compound  symmetry  case  theory  remark  result  measured
bare Cu(111)  -  reaction AlEt3 → AlEt2* + Et* (AlEt3 = triethylaluminium), 0.88 nm² cell  rev-vdW-DF2//r²SCAN+rVV10  not checked against measurements  ΔE, separated reactants → adsorbed products -0.97 eV  -
P1 Ru1 Ti1  P-62m  -  DFT-r2SCAN  -  unit-cell edge length a 6.223 Å; cell length c 3.663 Å  a = 6.303, c = 3.567 Å
OH-terminated amorphous SiO2 (4.1 OH nm⁻²)  -  reaction [C6H4N3]* + MoCl5 → Cl* + [C6H4N3]MoCl4 at a full inhibitor layer of benzotriazole (bound by benzotriazole + OH* → C6H4N3* + H2O; 2.1 per nm²), less one molecule per cell,, in-plane cell area 1.45 nm², pressure of the gas 10 Pa  transition-state theory on optB88-vdW//r²SCAN+rVV10  not checked against measurements; from a constrained structure, not a true saddle; one patch of a glass that a learned potential made; the reference layer relaxed to a lower form; the slab has a lower form; with estimated vibrations  log10(r_net / s⁻¹) per site at 250 °C, competing reactions neglected -7.8; log10(r_net / s⁻¹) per site at 400 °C, competing reactions neglected -6.3; log10(r_net / s⁻¹) per site at 550 °C, competing reactions neglected -5.3  -
β-Si3N4(0001) surface with 6.0 NH2 and 6.0 NH groups per nm²  -  N atom (in H6HfN3; bonded to 2 H and Hf; accepting an H bond from N; one of 3 alike) of the adsorbed product of the step N-Hf(NH2)2(NEtMe)* + NH3 → N-Hf(NH2)3* + HNEtMe (earlier: Hf(NEtMe)4 binds at N-H and loses NEtMe as HNEtMe, then NH3 replaces the grafted group's NEtMe with NH2, releasing HNEtMe (twice)), surface coverage 0.67 nm⁻²  r²SCAN ΔSCF on r²SCAN+rVV10 geometries  not checked against measurements; the product may have lower forms  N 1s CLS relative to N coordinated to 3 H in an isolated NH3 molecule -4.23 eV; initial-state contribution to the nitrogen 1s chemical shift from nitrogen with 3 bonded hydrogen neighbours in NH3 vapour -1.69 eV; final-state contribution to the N 1s core-level shift relative to N bonded to 3 H in gas-phase NH3 -2.54 eV  -
gas-phase reaction Zn(OEt)2 → ZnH(OEt) + MeCHO  -  -  transition-state theory on CCSD(T)//PBE0-D3(BJ)  not checked against measurements  log10(k∞/s⁻¹) at 200 °C -3.1; log10(k∞/s⁻¹) at 300 °C -0.2; log10(k∞/s⁻¹) at 400 °C 1.8  -
Sn-doped GaN (P63mc, 6.25% of Ga sites substituted, 2.7×10²¹ cm⁻³)  -  periodic dopant array, charge state q = 0, cell fixed to the undoped r2SCAN lattice, local symmetry 3m  DFT-r2SCAN  not checked against measurements  average Sn nearest-neighbor distance 2.064 Å; minimum nearest-neighbor bond length d_min of Sn 2.058 Å; maximum Sn–ligand bond length 2.083 Å; off-site displacement of the tin atom 0.02 Å; mean undoped-host bond length at the substitution site 1.948 Å  -
transition state for inward diffusion of O at CoSi(100) with mixed Co/Si termination  -  between the most stable absorbed states of O at depths ≤ 2.15 Å and 2.15–4.3 Å, at 1.3 atoms/nm²  rev-vdW-DF2  -  wavenumber ν̃ of the lower of two localised O modes across the path in a static lattice 335 cm^-1; vibrational wavenumber of O in the frozen host (upper of two modes normal to the path) 720 cm^-1  -
isolated neutral Ga–Bi atom pair  -  lowest-energy electronic solution found, classical scattering integral over the repulsive part of the pair potential, energy as E_CM  scalar-relativistic LDA  not checked against measurements  transport cross-section σ_tr at E = 100 eV 4.80 Å²; transport cross-section σ_tr at E = 300 eV 3.15 Å²; transport cross-section σ_tr at E = 1000 eV 1.81 Å²; transport cross-section σ_tr at E = 3000 eV 0.999 Å²  -